DFT results

At the r²SCAN level, TiAl3-type Pt$_{3}$V shows a largest atomic moment of 1.38 μB, a magnetisation of 0.00 T, a size of the spin polarisation at Fermi level of 0.00 % and a lead of parallel spins over the best other order of -23 meV per magnetic atom. Experimentally, it has a saturation moment per atom of 0.025 μB (4.2 K, high-field magnetization to 150 kOe). Experimentally, Pt3V (phase not stated) has an ordered moment of 1 μB (for V, 1.7 K, atomically ordered).

At the r²SCAN level, Mn3Zn11 (space group Immm) (remark: the magnetic order is undecided) shows a largest atomic moment of 3.87 μB, a magnetisation of 0.00 T, a size of the spin polarisation at Fermi level of 0.00 % and a lead of parallel spins over the best other order of -6 meV per magnetic atom.

At the r2SCAN+rVV10 level, MoIn$_{31}$Te$_{16}$Se$_{32}$ (space group Cm) (remark: the magnetic order is undecided) shows a largest atomic moment of 1.92 μB, a magnetisation of 0.01 T and a lead of parallel spins over the best other order of 0.0 meV per magnetic atom.

According to r²SCAN, WV$_{7}$ (space group R$\bar{3}$m) (remark: the magnetic order is undecided) has a largest atomic moment of 0.63 μB, a magnetisation of 0.00 T, a size of the spin polarisation at Fermi level of 0.00 % and a lead of parallel spins over the best other order of -4 meV per magnetic atom.

According to r²SCAN, Ti2PdAl3 (space group P63/mmc) has a largest atomic moment of 1.00 μB, a magnetisation of 0.32 T, a size of the spin polarisation at Fermi level of 28 % and a lead of parallel spins over the best other order of 13 meV per magnetic atom.

At the r2SCAN0 level, TcSi$_{7}$O$_{16}$ (space group P1) (remark: the magnetic order is undecided) shows a largest atomic moment of 1.53 μB, a magnetisation of 0.09 T and a lead of parallel spins over the best other order of 0.0 meV per magnetic atom.

According to r²SCAN, Fe$_{2}$Si (space group P$\bar{3}$m1) has a largest atomic moment of 2.82 μB, a magnetisation of 0.00 T, a size of the spin polarisation at Fermi level of 0.00 % and a lead of parallel spins over the best other order of -26 meV per magnetic atom.

According to r2SCAN+U, perovskite CrYbO$_{3}$ has a largest atomic moment of 2.35 μB, a magnetisation of 0.00 T and a lead of parallel spins over the best other order of -33 meV per magnetic atom. In the lab, it shows an ordered moment of 2.8 μB (for Cr, 4.2 K).

At the r²SCAN level, Hf$_{7}$MoP$_{16}$O$_{56}$ (space group P1) (remark: the magnetic order is undecided) shows a largest atomic moment of 1.09 μB, a magnetisation of 0.02 T and a lead of parallel spins over the best other order of 0.0 meV per magnetic atom.

At the r2SCAN+rVV10 level, Sr3IrO6 (space group P21/c) shows a largest atomic moment of 1.19 μB, a magnetisation of 0.00 T and a lead of parallel spins over the best other order of -29 meV per magnetic atom.

At the r²SCAN level, AlGaCo (space group Pmmm) (remark: the magnetic order is undecided) shows a largest atomic moment of 0.09 μB, a magnetisation of 0.03 T, a size of the spin polarisation at Fermi level of 3 % and a lead of parallel spins over the best other order of 0.0 meV per magnetic atom.

At the r²SCAN level, Pd$_{2}$Fe$_{3}$ (space group I4/mmm) shows a largest atomic moment of 3.27 μB, a magnetisation of 1.72 T, a size of the spin polarisation at Fermi level of 56 % and a lead of parallel spins over the best other order of 54 meV per magnetic atom.

At the r²SCAN level, MnLi$_{2}$N$_{2}$ (space group Ibam) shows a largest atomic moment of 1.55 μB and a magnetisation of 0.00 T.

At the r2SCAN+rVV10 level, IrTi$_{2}$Pb$_{27}$O$_{33}$ (space group P1) (remark: the magnetic order is undecided) shows a largest atomic moment of 0.41 μB, a magnetisation of 0.01 T and a lead of parallel spins over the best other order of 0.0 meV per magnetic atom.

According to r²SCAN, Zn4CoSn3P16O48 (space group P1) (remark: the magnetic order is undecided) has a largest atomic moment of 2.62 μB, a magnetisation of 0.04 T and a lead of parallel spins over the best other order of 0.0 meV per magnetic atom.

According to r²SCAN, Ni$_{2}$O$_{3}$ (space group R$\bar{3}$) has a largest atomic moment of 1.47 μB, a magnetisation of 0.00 T and a lead of parallel spins over the best other order of -19.2 meV per magnetic atom.